TASK run on Li₂BaSnSTeSe₂ in Cm finished: directionally averaged hole effective mass (harmonic mean) = 0.923 m_0
DD-r2SCANH run on As₂S₃ in P2₁/m finished: theoretical E_gap = 1.12 eV; vs experiment: As2S3 (amorphous, glass): band gap = 2.5 eV
MACE-MPA-0 (machine-learned potential) run on intermetallic Ba₄ZnAg₂Al in Cm (remark: doubtful: it relaxed to a cell whose proportions differ from the given one's by over 8%) finished: bulk modulus B = 19 GPa
r2SCAN+rVV10 run on Ge₃S₅Se in R3 finished: atomic volume = 20.3 Å³ per atom
r2SCANh run on CS14 in R-3m finished: theoretical minimum vertical band gap = 3.596 eV
PBEsol+DMFT run on C₂₀H₁₄MnO₁₀ in P1̄ finished: max. long-lived d moment (PM state) = 4.842 μB, maximum instantaneous local moment of a d shell = 4.857 μB
PBEsol run on intermetallic Zr₂RuCo in R3̄m (remark: not the ground state) finished: net spin moment = 0.00 Bohr magnetons per atom
GFN1-xTB (tight binding) run on Ge4SiC in P3m1 finished: density of states within about 0.2 eV of the Fermi energy = 0.124 states/eV per atom, single-crystal elastic constant C11 = -103.4 GPa, single-crystal elastic constant C12 = 282.6 GPa, single-crystal elastic constant C13 = 48.78 GPa, single-crystal elastic constant C33 = 174.6 GPa, single-crystal elastic constant C44 = -23.00 GPa
MACE-MPA-0 (machine-learned potential) run on intermetallic CaSc₂Pt₃ in P4/mmm, under uniaxial strain of +1.5% in the [001] direction finished: strain energy E_s = 1.309 meV/atom, longitudinal stress in uniaxial tension (+) or compression (−) = 1.458 GPa
r2SCAN+rVV10 run on CuSn₂Zn₃O₆ (copper tin zinc oxide) in P4mm finished: density of states within about 0.4 eV of the Fermi energy = 0.092 states/eV per atom, spin polarization ratio near the Fermi energy = -13.68 %, maximum site-projected spin moment = 0.161 μB
LDA run on Rh2CoPb in I4/mmm finished: magneto-crystalline anisotropy energy (MAE) per volume (positive values favour an easy axis) = -0.929 MJ/m³, orbital moment of the most magnetic element = 0.145 μB, Poisson's ratio (Voigt–Reuss–Hill average) = 0.363, longitudinal wave velocity of the polycrystalline aggregate = 4.678 km s⁻¹, transverse wave speed c_T in a polycrystalline solid = 2.170 km s⁻¹, elastic-constant Debye temperature T_D = 298.4 K
r2SCAN+rVV10 run on CrSbS2 in C2/m finished: density of states within about 0.4 eV of the Fermi energy = 0.151 states/eV per atom, maximum site-projected spin moment = 2.837 μB
r2SCAN run on BaGa₂B₂S₇ in R32 finished: ΔH_f = -0.86 eV per atom
PET-OMat-S (machine-learned potential) run on intermetallic TiAg in Fd3̄m finished: atomic volume = 17.6 Å³ per atom; vs experiment: TiAg (P4/mmm): volume = 17.17 Å³/atom (diffraction)
mBJ run on Ag₂SbOF₅ in Imm2 finished: theoretical E_gap = 3.25 eV
r2SCAN run on A15 V3Au in Pm-3n, +1% uniaxial strain along [001], other dimensions held finished: mean distance to the closest neighbouring atom = 2.494 Å, smallest first-neighbour distance of gold = 2.711 Å, longest Au bond length in the first coordination shell = 2.727 Å